Computed values

In the lab, Mg3N2 (anti-bixbyite, Ia-3) shows a band gap of 2.8 eV.
Task: estimate the HSE06 result for Mg3N2 (P6_3/mmc).
Answer: calculated minimum direct band gap 2.478 eV

When YPO4 (I41/amd) is measured, the band gap is 8.1 eV.
Task: estimate the TASK result for YPO4 (P6222).
Answer: calculated minimum direct band gap 7.889 eV

Task: estimate the r2SCAN result for KBaAs (F-43m).
Answer: calculated minimum direct band gap 1.575 eV

Experimentally, Ga2Te5 (I4/m) has a smallest direct gap of 1.36 eV (film, optical absorption corrected for scattering).
Task: estimate the mBJ result for Ga2Te5 (I4/m) (+2% [100] uniaxial strain).
Answer: calculated minimum direct band gap 1.581 eV

Task: estimate the HSE06+D3 result for C6H6N4O2 (P-1) (+1.5% biaxial strain parallel to (001)).
Answer: calculated minimum direct band gap 4.055 eV, elastic strain energy 0.229 meV atom⁻¹ and half-trace of the in-plane stress tensor (compression negative) 0.258 GPa

Experimentally, unstrained MoTe2 (P63/mmc) has a smallest direct gap of 1.06 eV (spectroscopic ellipsometry).
Task: estimate the rVV10 result for 2H-MoTe2 (P6_3/mmc) (+6.75% shear, axes [1-100] and [0001]).
Answer: calculated minimum direct band gap 0.932 eV

Q: What does GLLB-SC give for H2Ca2O3 (P-3m1) (+1.6% [11-20] uniaxial strain, lateral dimensions fixed)?
A: The calculated minimum direct band gap is 7.557 eV.

Task: estimate the N12-SX result for In2TiF6 (P-3m1).
Answer: calculated minimum direct band gap 3.918 eV

Q: What does r2SCAN+rVV10 give for ordered Ga0.2Al0.8As (I-4m2) (+1% [110] uniaxial strain)?
A: The calculated minimum direct band gap is 1.722 eV.

Task: estimate the HSE06 result for Lu2CN2O2 (P-3m1).
Answer: calculated minimum direct band gap 5.218 eV

Q: What does HSE06 give for BaHgAsF (P4/nmm) (pressurized to 1.5 GPa)?
A: The calculated minimum direct band gap is 0.271 eV.

Q: What does HSE06 give for SnPSe (Pnna) (-2% biaxial strain parallel to (001))?
A: The calculated minimum direct band gap is 2.305 eV.

Q: What does LDA give for a sheet of Sn2SSe?
A: The calculated minimum direct band gap is 0.954 eV.

Q: What does HSE06 give for Ca3Sn2GeF18 (R32)?
A: The calculated minimum direct band gap is 7.955 eV and the median energy of optical excitations is 16.07 eV.

Q: What does LDA give for Ag3TlGa2S6 (I-4)?
A: The calculated minimum direct band gap is 0.203 eV.

Q: What does LDA give for C3H4I2O2 (P2_1/c) (pressurized to 1 GPa)?
A: The calculated minimum direct band gap is 2.557 eV.